Simulation summary

- KMnTe$_2$ in I-4m2, (100) surface, 8.5 Å thick: PBEsol density of states within about 0.2 eV of the Fermi level 0.322 states/eV per atom, spin polarisation near the Fermi level 67.87 %, largest spin moment on one atom 3.878 μB
- Rh$_4$Co in C2/m: r2SCAN (remark: doubtful) volume 13.3 Å³ per atom
- GaSn$_2$As in I-42d: PBEsol formation energy -0.02 eV per atom
- CuAsF$_5$ in C2/c, two-dimensional (2D) nanosheet, layer count 1: r2SCAN+D4 (remark: not the ground state; doubtful) mean electron effective mass 1.82 electron masses
- Ag2GeSiS4 in Pmn21, (110) surface, 10.3 Å film: TASK ionization potential 5.67 eV
- Si2CGe in Pmm2: HSE06 density of states within about 0.4 eV of the Fermi level 0.054 states/eV per atom
- AuAl in Cmcm, In substituting for Al (In$_{\mathrm{Al}}$), 1 out of 12: TM (remark: doubtful) density of states within about 0.4 eV of the Fermi level 0.264 states/eV per atom
- BaAg$_4$As$_2$ in P4$_2$/mnm: OFR2 (remark: doubtful: it includes the strain energy of another functional's geometry) formation energy -0.38 eV per atom
- In$_4$Hf$_2$SnO$_{12}$ in P1: WC (remark: doubtful: it includes the strain energy of another functional's geometry) formation energy -2.26 eV per atom
- Co$_4$Pd$_3$ in P3m1: AM05 (remark: doubtful: it includes the strain energy of another functional's geometry) formation energy 0.10 eV per atom
- InGa5TeSe5 in Cm: rVV10 volume 27.6 Å³ per atom
- Cu$_3$Nb$_2$O$_8$ in P-1, W substituting for Nb (W$_{\mathrm{Nb}}$), 1 out of 4: HSE06 (remark: not the ground state; doubtful: it includes the strain energy of another functional's geometry) substitution energy 2.52 eV
- HfPdCuIn in F-43m: r2SCAN density of states within about 0.4 eV of the Fermi level 0.369 states/eV per atom
- Cu$_2$HfSe$_3$ in C2/m: PBEsol (remark: without LO-TO splitting) highest zone-center phonon frequency 246 cm⁻¹
- AlSnO$_3$ in P-31m, (10-10) surface, 8.6 Å thick: HSE06 mean distance to the nearest neighbour 1.837 Å, distance between the film's outermost nuclei 7.596 Å, shortest distance between two atoms 1.757 Å
- Zr$_2$SbP in P6$_3$/mmc, (11-20) surface, 9.5 Å thick: PBEsol surface energy 1.76 J/m²
- Cs$_2$SnCl$_6$ in P-3m1, (10-10) surface, 18.7 Å thick: vdW-DF2 (remark: doubtful: it includes the strain energy of another functional's geometry) surface energy 0.19 J/m²
- SrCa$_2$Te$_3$ in Immm: HSE06 calculated band gap 2.37 eV
- MgZn$_2$Se$_3$ in I-4m2: PET-OMat-S (machine-learned potential) (remark: without LO-TO splitting) highest zone-center phonon frequency 311 cm⁻¹
- CaMgLaAg in P4mm, (110) surface, 8.0 Å film: r2SCAN+SOC surface energy 0.77 J/m²
- CuI in P-3m1: HSE06+D3 lattice constant a 4.189 Å, lattice constant c 7.363 Å, density 5.652 g/cm³, mean distance to the nearest neighbour 2.625 Å, mean spacing of the layers 7.363 Å [lab value: CuI (P-3m1): a = 4.15 Å (nanostructure, high-resolution TEM and selected-area electron diffraction); CuI (phase not stated): density 5.67 g/cm³ (cubic crystals)]
- Ga$_4$BAs$_3$Sb$_2$ in R3m, (11-20) surface, 4.0 Å thick: r2SCAN ionization potential 5.30 eV
- Ba$_4$Mg$_2$RhCu in P-6m2, Ag substituting for Cu (Ag$_{\mathrm{Cu}}$), 1 out of 4: r2SCAN lattice constant a 4.676 Å, lattice constant c 17.57 Å, mean distance from the doped site to its 3 nearest neighbours 2.794 Å, change in volume per atom 0.756 %
- CdHg$_2$Zn$_2$Se$_5$ in R3m, (11-20) surface, 8.4 Å thick: HSE06 ionization potential 6.10 eV